Computed values

According to r2SCAN meta-GGA, trigonal Cs2NaIrCl6 [P-3m1] (remark: without LO-TO splitting) has an ω_max(Γ) of 308 cm^-1.

According to DFT (PBEsol), tetragonal CaAuNiGe2 [I-4m2] (remark: without LO-TO splitting) has an ω_max(Γ) of 242 cm^-1.

According to PET-OMAD-S (machine-learned potential), orthorhombic Cs2PdS2 [Immm] (remark: without LO-TO splitting) has an ω_max(Γ) of 313 cm^-1.

At the r2SCAN meta-GGA level, Ta2NbN3 [P-62c] (remark: without LO-TO splitting) shows an ω_max(Γ) of 685 cm^-1.

At the DFT (PBEsol) level, trigonal Al3PSb2 [P3m1] (-0.8% uniaxial strain along [0001]) (remark: without LO-TO splitting) shows an ω_max(Γ) of 431 cm^-1.

At the r2SCAN meta-GGA level, tetragonal SrMn2As2 [I4/mmm] (at 0.5 GPa) (remark: without LO-TO splitting) shows an ω_max(Γ) of 246 cm^-1.

At the r2SCAN meta-GGA level, β-cristobalite silicon dioxide [I-42d] (+2% uniaxial strain along [100]) (remark: without LO-TO splitting) shows an ω_max(Γ) of 1149 cm^-1. In experiments on unstrained SiO2 (P42/mnm), the highest zone-centre phonon is 966.2 cm⁻¹ (Raman).

At the PET-OMAD-S+D3(BJ) (machine-learned potential) level, Ag2HgGeSe3Te [Cm] (at 4 GPa) (remark: without LO-TO splitting) shows an ω_max(Γ) of 307 cm^-1.

At the rVV10 level, rhombohedral Zn3InAlS6 [R3m] (remark: without LO-TO splitting) shows an ω_max(Γ) of 397 cm^-1.

According to rVV10, monoclinic Sn2TiSe4Te2 [C2/m] (at 1.5 GPa) (remark: without LO-TO splitting) has an ω_max(Γ) of 236 cm^-1.

At the DFT (PBEsol) level, cubic ZrV3C4 [Pm-3m] (remark: without LO-TO splitting) shows an ω_max(Γ) of 805 cm^-1.

At the DFT (PBEsol) level, hexagonal Sc3AuZn3Si2 [P-62m] (remark: without LO-TO splitting) shows an ω_max(Γ) of 330 cm^-1.